Compound	Symmetry	Case	expt.	Theory	Remark	Formation energy [eV atom⁻¹]
ScNbGe$_{2}$	Amm2, no. 38	-	-	PBE+D2	doubtful: it includes the strain energy of another functional's geometry	-0.39
C14 TiZn$_{2}$	P6$_{3}$/mmc, no. 194	-	-	PBEsol	-	-0.20
Ti$_{5}$RhAl$_{10}$	P4mm, no. 99	-	-	r2SCAN	-	-0.53
InGa$_{2}$AlO$_{6}$	Cm, no. 8	-	-	PW91	doubtful: it includes the strain energy of another functional's geometry	-1.96
SrCaTa$_{2}$O$_{6}$	I$\bar{4}$2m, no. 121	-	-	PBEsol	doubtful: it includes the strain energy of another functional's geometry	-3.05
cesium lead chloride (CsPbCl$_{3}$)	Pnma, no. 62	-	-	PET-OMat-S (machine-learned potential)	-	-1.70
Cu$_{2}$CoGa	Fm$\bar{3}$m, no. 225	-	-	PBE	doubtful: it includes the strain energy of another functional's geometry	0.08
La3Ti2ScO9	P4/mmm	-	-	PBEsol	-	-3.33
ThBi$_{2}$	P4/nmm, no. 129	-	-	r2SCAN+SOC	-	-0.67
TaMoN$_{2}$	Pmm2, no. 25	-	-	PET-MAD-S 1.6 (machine-learned potential)	-	-0.89
In2Ga2SSe3	P3m1	-	-	LDA	-	-0.51
SrCaVO$_{4}$	I4mm, no. 107	-	-	LDA	-	-3.18
PtNiSi	F$\bar{4}$3m, no. 216	-	-	PBEsol	doubtful: it includes the strain energy of another functional's geometry	-0.62
La$_{8}$Ni$_{2}$V$_{2}$O$_{17}$	C2, no. 5	-	-	PBE+U	-	-3.25
Sr$_{2}$SnPbO$_{6}$	P4/mmm, no. 123	-	-	r2SCAN	-	-2.12
Pb$_{3}$C$_{2}$Ge	P3m1, no. 156	-	-	r2SCAN	doubtful: it includes the strain energy of another functional's geometry	1.15
Ba$_{2}$Zn$_{3}$As$_{2}$O$_{2}$	I4/mmm, no. 139	-	-	PBEsol	-	-1.32
LiCuI$_{2}$	P4/mmm, no. 123	-	-	SevenNet-l3i5 (machine-learned potential)	-	-0.64
WReTe4	P-6m2	-	-	PET-OMat-S (machine-learned potential)	doubtful: it includes the strain energy of another functional's geometry	0.06
TiTaSi$_{4}$	Amm2, no. 38	-	-	PBE	doubtful: it includes the strain energy of another functional's geometry	-0.43
ScGa$_{2}$AlO$_{6}$	R3, no. 146	-	-	r2SCAN	-	-2.79
SmCe	P4/mmm, no. 123	-	-	PET-OMat-S (machine-learned potential)	-	0.10
MgTaOs$_{2}$C$_{4}$	P4mm, no. 99	-	-	RPBE	doubtful: it includes the strain energy of another functional's geometry	0.46
HfZrNb$_{2}$O$_{8}$	P$\bar{4}$m2, no. 115	-	-	SevenNet-0 (machine-learned potential)	-	-2.86
CsB$_{2}$C$_{6}$	Amm2, no. 38	-	-	PET-OMat-S (machine-learned potential)	-	-0.09
Ge$_{2}$TeSe	Pmc2$_{1}$, no. 26	-	-	rev-vdW-DF2	-	-0.18
Zr10AlGaPb6	P-31m	-	-	PET-MAD-S 1.6 (machine-learned potential)	-	-0.50
K$_{2}$PbSnF$_{6}$	P4/mmm, no. 123	-	-	r2SCAN	-	-2.56
SnGeSi$_{2}$O$_{8}$	Pmmm, no. 47	-	-	PBEsol	doubtful: it includes the strain energy of another functional's geometry	-2.09
lanthanum ferrite (LaFeO$_{3}$)	R$\bar{3}$c, no. 167	spins ferromagnetic	LaFeO3 (Pnma): formation enthalpy = -1351 kJ/mol, or -2.801 eV/atom (compiled experimental thermochemistry)	MS2	doubtful: it includes the strain energy of another functional's geometry	-2.65
Pb4Sn3Se7	R-3m	R-3m order with 29% unlike pairs	-	MACE-MPA-0 (machine-learned potential)	-	-0.51
ZrSiN2	P4/mmm	-	-	MACE-MPA-0 (machine-learned potential)	-	-0.52